Benchmark for Rb2Zn3(P2O7)2 (P21)

Volume
- calculated, r²SCAN: 14.99 Å³/atom
- experiment: 14.93 Å³/atom (diffraction)